crystal, symmetry, case, functional, remark, result, measured
Hf2NbGe2, P4/mbm, -, PET-OMat-S (machine-learned potential), without LO-TO splitting, highest zone-center phonon frequency 271 cm-1, -
Ba2Sc2S5, Ima2, -, PBEsol, -, hole mass (harmonic mean over directions) 0.473 m_e, -
SnPtSSe3, No. 6, -, HISS+SOC, -, calculated band gap 1.26 eV, -
V4GaPb, No. 123, -, r2SCAN, doubtful: two programs disagree under PBEsol, extinction coefficient at 589 nm 2.789, -
ZnGa2S2TeSe, No. 1, -, PBEsol+U, -, mean electron effective mass 0.17 m_e, -
Sc5SiS4, No. 87, -, PBEsol, -, formation energy -1.79 eV/atom, -
CsRb2MnO4, No. 121, -, SCAN0, -, net magnetic moment 0.25 μB/atom, -
BAlN2, No. 29, "biaxial ε_∥ = +3%, (001) plane", PBEsol, -, mean electron effective mass 0.65 m_e, -
Ga3AlPAs3, No. 156, -, B3PW91, -, calculated band gap 2.06 eV, -
Ba2TiBiSe6, No. 148, -, r2SCAN, doubtful, lattice constant c 17.12 Å, -
Cu2SnSe2Te, No. 44, -, OFR2, -, density of states within about 0.2 eV of the Fermi level 0.067 states/eV per atom, -
Mn2CoSi3, No. 65, -, r2SCAN, not the ground state, formation energy -0.21 eV/atom, -
Zn4SeSTe2, Ama2, -, HSE06, -, density 5.204 g/cm³; mean distance to the nearest neighbour 2.449 Å; lattice constant a 8.284 Å; lattice constant b 8.279 Å; lattice constant c 11.68 Å, -
beta-indium monoselenide, -, -, GLLB-SC, -, calculated band gap 1.18 eV, "band gap = 1.34 eV (as the energy of the lowest free exciton, at 17 K, by optical absorption, on a single crystal)"
GaAl4N5, No. 87, -3% [100] uniaxial strain, r2SCAN, -, "hole mass (harmonic mean over directions) 0.592 m_e; energy relative to the unstrained cell 10.68 meV/atom; uniaxial stress, positive in tension -13.87 GPa", -
HfZrB, No. 10, "biaxial ε_∥ = -0.8%, (001) plane", r2SCAN, -, volume 16.4 Å³/atom, -
BaIn6Pb2, No. 123, -, optPBE-vdW, -, calculated band gap 0.00 eV, -
VCu5, Cmmm, -, OFR2, -, net magnetic moment 0.39 μB/atom, -
Pt5PdCo6, No. 71, "biaxial ε_∥ = +0.8%, (001) plane", PBEsol, -, net magnetic moment 1.12 μB/atom, -
Mg5In, Amm2, -, PBEsol, -, density of states within about 0.2 eV of the Fermi level 0.422 states/eV per atom; shear modulus (Hill average) 16.69 GPa; Young's modulus (Hill average) 43.96 GPa; Poisson's ratio (Hill average) 0.317; longitudinal speed of sound in a polycrystal 4.626 km/s; transverse speed of sound in a polycrystal 2.396 km/s, -
PbAs, No. 164, -, optPBE-vdW, -, density of states within about 0.2 eV of the Fermi level 0.375 states/eV per atom; mean Fermi velocity 6.068 10⁵ m/s; energy relative to the C2/m structure 131.5 meV/atom, -
Sr2CuO2I, No. 166, "biaxial ε_∥ = -1.6%, (0001) plane", PBEsol, -, calculated smallest direct gap 2.494 eV, -
HfZrIn6, I4mm, -, r2SCAN, -, density 8.981 g/cm³; mean distance to the nearest neighbour 3.051 Å, -
HfZr6N7, No. 166, under an applied pressure of 6 GPa, PBEsol, -, volume 11.5 Å³/atom, -